First-principles data

We ran r2SCAN+rVV10 on CdGe2O5 in P-1 and found that its lattice thermal conductivity in its best direction at 300 K by the Boltzmann equation in r2SCAN is 5.29 W/(m K).
We ran r2SCAN on B6Hf3Nb2(131) surface in Cmmm and found that its surface energy is 2.96 J/m2.
When CaPbTe2 in I41/amd is calculated with r2SCAN, the density is 6.16 g/cm³ and the cohesive energy is 3.56 eV/atom.
We ran r2SCAN on Ba3Hg4Pb7 in C2/m and found that its shear modulus is 12 GPa and its Young's modulus is 32 GPa.
When MoSe8Ta3 in Pm is calculated with optB86b-vdW, the formation energy is -0.78 eV/atom.
When Al2S3 in P-3m1 is calculated with HSE06+D3, the computed least direct gap is 2.71 eV, the density is 2.83 g/cm³ and the energy above competing phases is 73 meV/atom. In experiments on Al2S3 (P61), the band gap is 4.1 eV. In experiments on Al2S3 (γ, ordered-vacancy wurtzite type, trigonal), the density is 2.36 g/cm³.
When C36 Fe2Zr is calculated with r2SCAN, the shear modulus is 82 GPa and the Young's modulus is 205 GPa. In experiments on Fe2Zr (Fd-3m), the shear modulus is 73.9 GPa (polycrystal, sound velocities) and the Young's modulus is 186 GPa (polycrystal, sound velocities).
When BeS5Zn4 in I-4 is calculated with HSE06, the computed band gap is 3.80 eV.